Calculated properties

Formula	Space group	System	expt.	Theory	Calculated band gap [eV]
CrFeO3	No. 161	-	CrFeO3 (alloy, R-3c): band gap 1.67 eV (diffuse reflectance at room temperature)	HSE	3.35
LaNaS4	No. 97	-	-	HSE	2.21
BeMn3Zr2	No. 166	-	-	r²SCAN	0.00
AlFeSr2O5	No. 46	-	-	r2SCAN+U	2.26
InRbCs2Br6	No. 225	-	-	r2SCAN+rVV10	3.26
KBa2CuO3	P4/mmm	-	-	GGA-PBE	2.15
Al2VO8P	No. 17	-	-	r2SCAN+U	4.02
SnCaF6	No. 225	-	-	HSE	8.10
CsZnScS3	Cmcm	-	-	HSE	3.18
ZrGa2Te4	No. 164	-	-	r²SCAN	0.00
CuCdBS3	P21	-	-	HSEsol	2.99
V4Mn3CaO12	No. 204	-	-	r²SCAN	0.00
ZnSiN2	I-42d	-	-	r²SCAN	3.76
Rb2TlScF6	Fm-3m	-	-	r2SCAN0	7.08
sodium germyl	No. 160	-	-	HSE	3.37
PtHf2O6	Pnnm	-	-	r²SCAN	2.15
cadmium aluminum selenide	No. 38	-	CdAl2Se4 (I-4): band gap 3.08 eV (13 K, optical energy gap)	HSEsol	1.72
AlAsO4	Cmcm	-	-	HSE	5.09
RhV	No. 221	-	-	r²SCAN	0.00
CdCl2	R-3m	-	band gap 6.4 eV (single crystal, near-normal-incidence reflectance)	HSE	4.85
Cs3LiBS4	P-1	-	-	r²SCAN	2.55
MgLaKSb2	No. 156	-	-	r²SCAN	1.34
Au3Na2KSe3	No. 11	-	-	HSE	2.67
GaKSe2	No. 140	nonmagnetic calculation	-	GGA-PBE	2.00
Cd3Zn3(BO3)4	R3	-	-	r2SCANh	3.55
MnBrCl	No. 33	-	-	r2SCAN+U	3.94
Sn2CuYLi4	No. 160	-	-	r²SCAN	0.00
Au7KRb2	No. 156	-	-	r²SCAN	0.00
Sc2Ac2SrO7	No. 107	-	-	r²SCAN	4.03
MnRe2O8	P-3m1	-	-	r2SCAN+rVV10	2.09
LaTlF6	No. 31	-	-	HSE	4.98
iridium(III) fluoride	No. 167	-	-	HSE	3.23